{"formula": "Cs₂LiAlH₆", "sg": "Fm3̄m", "xc": "DFT-PBEsol", "hole eff. mass (directional harmonic avg.) [m_e]": 0.736, "G_VRH [GPa]": 9.46, "VRH-averaged elastic modulus E [GPa]": 25.51, "elastic stiffness constant C11 [GPa]": 28.34, "elastic stiffness constant C12 [GPa]": 27.93}
{"formula": "TaNbO5", "sg": "P21/m", "case": "at 16 GPa", "xc": "DFT-PBEsol", "atomic volume [Å³ per atom]": 12.9}
{"formula": "Sr₂ZrTiO₆", "sg": "I4/m", "xc": "DFT-PBEsol", "formation energy from the elements [eV per atom]": -3.32}
{"formula": "CaGe2", "sg": "P-3m1", "xc": "MACE-MPA-0 (machine-learned potential)", "G_VRH [GPa]": 27.55, "VRH-averaged elastic modulus E [GPa]": 70.18, "relative total energy (R3̄m phase taken as zero) [meV/atom]": 16.65, "isotropic Poisson ratio (VRH)": 0.274, "polycrystalline longitudinal sound velocity [km/s]": 4.481, "speed of sound (shear waves, polycrystal) [km/s]": 2.502}
{"formula": "Au₅Ag", "sg": "P2/m", "case": "+2.4% biaxial strain parallel to (001), zero out-of-plane strain", "xc": "DFT-PBEsol", "mean density of states in a window of roughly ±0.2 eV centred on EF [states/eV per atom]": 0.255, "direction-averaged in-plane stress σip (positive for tension) [GPa]": 8.298}
{"formula": "MgZnSSe", "sg": "P3m1", "case": "at 6 GPa", "xc": "PBEsol+U", "hole eff. mass (directional harmonic avg.) [m_e]": 0.471}
{"formula": "SnGeBi4Se8", "case": "sheet, +1% biaxial strain in its plane", "xc": "DFT-PBE", "total energy per atom referenced to zero strain [meV/atom]": 1.291, "mean normal membrane stress (tension positive) [N/m]": 1.026}
{"formula": "TiMo2ReS8", "sg": "Imm2", "case": "+1% uniaxial strain along [100]", "xc": "rSCAN", "mean density of states in a window of roughly ±0.4 eV centred on EF [states/eV per atom]": 0.166}
{"formula": "ZrNbRu2Si2", "sg": "Pm", "case": "+1% uniaxial strain along [100]", "xc": "DFT-PBE", "atomic volume [Å³ per atom]": 15.5}
{"formula": "tetragonal La2CoO4", "sg": "I4/mmm", "case": "spins alternating (110) planes", "measured": "La2CoO4 (Cmce): volume = 13.50 Å³/atom (diffraction)", "xc": "DFT-PBE", "atomic volume [Å³ per atom]": 13.3}
{"formula": "TiIr₂PtSi₄", "sg": "Pm", "case": "-2% [010] uniaxial strain", "xc": "DFT-r2SCAN", "mean density of states in a window of roughly ±0.2 eV centred on EF [states/eV per atom]": 0.441, "total energy per atom referenced to zero strain [meV/atom]": 1.544, "longitudinal stress in uniaxial tension (+) or compression (−) [GPa]": -1.551}
{"formula": "Sr₃Zr₃In₂C₂", "sg": "P4̄m2", "xc": "DFT-r2SCAN", "atomic volume [Å³ per atom]": 23.9}